Computed values

Rb4HClBr2 (P2/m, #10) by r2SCAN meta-GGA → static ε_r 6.1
Al6GaP3As4 (R3m, #160) by DFT (PBEsol) → harmonic average of the effective mass of holes over crystal directions 0.262 m₀
Sc2In2YN5 (R3m) by r2SCAN meta-GGA (remark: doubtful) → average lattice thermal conductivity at 300 K 9.137 W/(m·K), c-axis component of the lattice thermal conductivity tensor at 300 K 6.625 W/(m·K), average lattice thermal conductivity of the isotopically pure crystal at 300 K 9.144 W/(m·K)
Li2O (Pnma, #62) by PBE0 → calculated band-gap energy 8.23 eV; vs expt.: Li2O (Fm-3m): optical gap = 6.6 eV (optical absorption)